First-principles data

NaCa3RuO6 (R-3c) was studied in r2SCAN, where its volume equals 12.4 Å^3/atom.
KBa8Pt4 (C2/m) was studied in r2SCAN, where its volume equals 46.8 Å^3/atom.
rock salt CTa (Fm-3m) was studied in r2SCAN, where its volume equals 11.1 Å^3/atom. In the lab, it shows a volume of 11.04 Å³/atom (diffraction).
AlFeO3 (R-3) was studied in r2SCAN+U, where its volume equals 9.4 Å^3/atom. In experiments on AlFeO3 (Pna21), the volume is 9.85 Å³/atom (298 K, diffraction).